DFT results

Task: estimate the perturbation theory (r2SCAN) result for TlScS2 in R-3m (temperature: 600, bands: hse06, carriers: electrons, doping: 19).
Answer: electronic contribution to the dielectric constant as entered in AMSET 8.0

Q: What does PBEsol, harmonic give for Ba2PbTeO6 in R-3 (element: Te)?
A: The lowest non-acoustic phonon frequency at Γ using the PBEsol functional (negative values denote imaginary modes) is 45 cm-1, the highest Γ-point phonon frequency without LO-TO splitting (PBEsol) is 635 cm-1, the lowest cell-doubling zone-boundary phonon frequency from PBEsol (imaginary frequencies given as negative) is 14 cm-1, the PBEsol frequency of the most unstable phonon mode (negative, or 0 if no mode is unstable) is 0 cm-1, the maximum phonon frequency (PBEsol) is 645 cm-1 and the ⟨ω_ph⟩ from PBEsol is 258 cm-1.

Q: What does r²SCAN give for MgIr2Ga in Fm-3m?
A: The V/N is 14.1 Å3/atom.

As measured, CsI (Pm-3m) has a formation enthalpy of -337 kJ/mol (298 K).
Task: estimate the r2SCAN+rVV10 result for CsCl-type CsI in Pm-3m.
Answer: E_form -1.80 eV per atom

Q: What does AMSET without the carriers' screening of phonons (r2SCAN's bands fitted to HSE06's, with spin-orbit coupling) give for AcAl2H in P3m1 (temperature: 300, bands: hse06, carriers: holes, doping: 19)?
A: The Seebeck coefficient calculated with AMSET at 300 K and a hole concentration of 10¹⁹ cm⁻³ is 269 uV/K.

Q: What does r²SCAN give for InCl in P63mc?
A: The total (electronic + ionic) dielectric constant is 10.4.

Q: What does r²SCAN give for RbScO2 in P63/mmc?
A: The bulk modulus B_0 is 106 GPa.

Task: estimate the r²SCAN result for V2B2C in R-3m.
Answer: E_form -0.64 eV per atom

Q: What does r2SCAN+rVV10 give for Cs2HgCl4 in Pnma?
A: The total magnetic moment per atom is 0.00 μ_B/atom.

Q: What does r2SCAN+rVV10 give for beta-TeI in C2/m?
A: The electron effective mass m* is 0.35 m₀.

Q: What does PBEsol give for SbTe2 in P-3m1?
A: The total magnetic moment per atom is 0.00 μ_B/atom.

Q: What does PBEsol give for NbFeB in P-62m?
A: The E_form is -0.62 eV per atom.

Q: What does PBEsol give for PaO(IO4) in Pna21?
A: The calculated density is 7.73 g/cm³.

Task: estimate the r2SCAN+rVV10 result for La2In2Br in P63/mmc.
Answer: total magnetic moment per atom 0.00 μ_B/atom

Q: What does r2SCAN+rVV10 give for CuScS2 in P3m1 (temperature: 300)?
A: The 4ph scattering rate Γ_4ph normalised by the total rate for heat-carrying modes at 300 K (BTE with r2SCAN force constants) is 11 % and the Λ at κ_cum/κ_L = 0.5 (r2SCAN phonon BTE, 300 K) is 65.6 nm.

Task: estimate the r²SCAN result for V2CN in R-3m.
Answer: bulk modulus B_0 289 GPa

As measured, AgSbS2 (phase not stated) has a band gap of 1.73 eV.
Task: estimate the HSE06 result for AgSbS2 in Fd-3m.
Answer: computed energy band gap 0.90 eV

Task: estimate the r2SCAN+rVV10 result for CsZn2Cl5 in P31m.
Answer: calculated density 3.38 g/cm³, energy above the convex hull of competing phases -7 meV/atom and E_coh per atom 3.04 eV per atom

Task: estimate the PBEsol, harmonic result for BaTl2In2 in I4/mmm (element: Ba).
Answer: lowest non-acoustic phonon frequency at Γ using the PBEsol functional (negative values denote imaginary modes) 25 cm-1, highest Γ-point phonon frequency without LO-TO splitting (PBEsol) 157 cm-1, lowest cell-doubling zone-boundary phonon frequency from PBEsol (imaginary frequencies given as negative) 22 cm-1, PBEsol frequency of the most unstable phonon mode (negative, or 0 if no mode is unstable) 0 cm-1, maximum phonon frequency (PBEsol) 163 cm-1 and ⟨ω_ph⟩ from PBEsol 73 cm-1

Q: What does r²SCAN give for Sc4Sn2Ge in I-42d?
A: The calculated density is 5.13 g/cm³, the energy above the convex hull of competing phases is 30 meV/atom, the E_coh per atom is 4.56 eV per atom and the DOS at E_F is 0.18 per eV per atom.

Task: estimate the r²SCAN result for Ba2HgGe2 in Cmmm.
Answer: V/N 32.5 Å3/atom

Task: estimate the r²SCAN result for TlAs in Fm-3m.
Answer: V/N 24.9 Å3/atom

Q: What does a calculation of effective masses (r2SCAN on HSE06's structure, without spin-orbit coupling) give for GaSn2TaO6 in R3?
A: The magnitude of the exchange splitting of the valence band edge is 0.00 eV.

Task: estimate the PBEsol result for Y2ReOs3 in P63/mmc.
Answer: ξ_0 (clean limit) 17 nm, λ × mean-squared phonon energy 215 meV², spread of SC gap Δ(k) over the FS 34 %, clean-limit London penetration depth 66 nm and logarithmic average phonon frequency ω_log 12.1 meV

Task: estimate the the Bethe-Salpeter equation (on r2SCAN's bands) result for Na2ZnH4 in I4/mmm.
Answer: BSE-calculated electron–hole binding energy of the lowest-lying spin-singlet exciton 0.324 eV, energy difference ΔE between the first non-dark singlet state and the lowest singlet state 0.000 meV and singlet–triplet exchange splitting of the lowest exciton 407.4 meV

Q: What does r²SCAN give for ScBe4P4 in P-3m1?
A: The V/N is 14.7 Å3/atom.

Q: What does r2SCAN+D4 give for Zn3SCl4 in I-4m2?
A: The V/N is 23.1 Å3/atom.

Q: What does HSE06+D3 give for AlH3 in P63/mmc?
A: The total magnetic moment per atom is 0.00 μ_B/atom.

Q: What does r²SCAN give for MgAs2P2 in P21/c?
A: The total (electronic + ionic) dielectric constant is 12.8.

Measurements on CaSc2O4 (Pnma) find a volume of 11.80 Å³/atom (diffraction).
Task: estimate the HSE06 result for CaSc2O4 in Pnma.
Answer: V/N 11.7 Å3/atom

Task: estimate the r²SCAN result for Sr2Mg3Cd in R-3m.
Answer: E_form -0.18 eV per atom

Q: What does HSE06 give for OsS2 in Pnnm?
A: The computed E_g^dir is 1.13 eV.